NiGe (Pm-3m) by GGA-PBE → mean atomic volume 13.2 Å^3/atom [experiment: NiGe (Pnma): volume = 13.40 Å³/atom (diffraction)]
Sc2BiAlO6 (R3) by MACE-MPA-0 (machine-learned potential) → mean atomic volume 12.3 Å^3/atom
ordered Mg0.5Zn0.5O (P3m1), +1% (0001) biaxial strain by PBE+D3 → mean atomic volume 12.2 Å^3/atom
InGaNSb (Pmc21), +2% uniaxial strain along [001] by DFT-LDA → mean atomic volume 20.9 Å^3/atom
ZnS (P3m1), -2.4% (0001) biaxial strain by MACE-MPA-0 (machine-learned potential) → mean atomic volume 19.5 Å^3/atom [experiment: unstrained ZnS (16-layer polytype, P63mc): volume = 19.78 Å³/atom (diffraction)]
ordered In0.5Al0.5Se (Cm) by PBE+D3(BJ) → mean atomic volume 23.9 Å^3/atom
ordered Ta0.75Nb0.25Co2 (R3m) by PET-OMat-S (machine-learned potential) → mean atomic volume 12.6 Å^3/atom
NaAg3I4 (P-43m), +0.75% (001) biaxial strain by PET-MAD-S 1.6 (machine-learned potential) → mean atomic volume 37.4 Å^3/atom
Co4HfNbSi4 (Cmmm) by GGA-PBE → mean atomic volume 13.1 Å^3/atom
Cd2AsI (P3m1) by PW91 → mean atomic volume 30.4 Å^3/atom
NbWGeSi3 (Cm), pressure: 2 GPa by r²SCAN → mean atomic volume 14.3 Å^3/atom
Pb2ZrTiO6 (Pmm2), +1.5% (010) biaxial strain by MACE-MPA-0 (machine-learned potential) (remark: doubtful: it relaxed to a cell whose proportions differ from the given one's by over 8%) → mean atomic volume 15.0 Å^3/atom
Sb4S4BrI3 (Pm), +1% [001] uniaxial strain by PET-OMat-S+D3(BJ) (machine-learned potential) → mean atomic volume 28.4 Å^3/atom
Co3Ag3Sn2 (R3m) by MACE-MPA-0 (machine-learned potential) → mean atomic volume 16.4 Å^3/atom
Ag9InSb2 (P-6m2) by PET-OMAD-S (machine-learned potential) → mean atomic volume 18.9 Å^3/atom
bcc Ba by GGA-PBE → mean atomic volume 63.6 Å^3/atom [experiment: volume = 62.50 Å³/atom (5 K, diffraction)]
TaW2Mo (P2/m), +2.25% (001) biaxial strain by MACE-MPA-0 (machine-learned potential) → mean atomic volume 16.9 Å^3/atom
KAu2Br3 (Cmcm) by GGA-PBE → mean atomic volume 41.5 Å^3/atom
wurtzite AlN, -2% (0001) biaxial strain by MACE-MPA-0 (machine-learned potential) → mean atomic volume 10.4 Å^3/atom [experiment: unstrained AlN (P63mc): volume = 10.43 Å³/atom (diffraction)]
ordered Hf0.5Zr0.5O2 (Cmmm) by GGA-PBE → mean atomic volume 12.9 Å^3/atom
Sr2TiZrO6 (Fm-3m) by GGA-PBEsol → mean atomic volume 12.9 Å^3/atom
CrSb2 (Fdd2), -3% (010) biaxial strain by GGA-PBE → mean atomic volume 22.0 Å^3/atom [experiment: unstrained CrSb2 (Pnnm): volume = 22.59 Å³/atom (diffraction)]
Li3SrAlTe4 (P-43m), -2% (001) biaxial strain by PET-OMat-S (machine-learned potential) → mean atomic volume 31.2 Å^3/atom
Zn7S4Se3 (R3m), -2.4% (0001) biaxial strain by MACE-MPA-0 (machine-learned potential) → mean atomic volume 21.0 Å^3/atom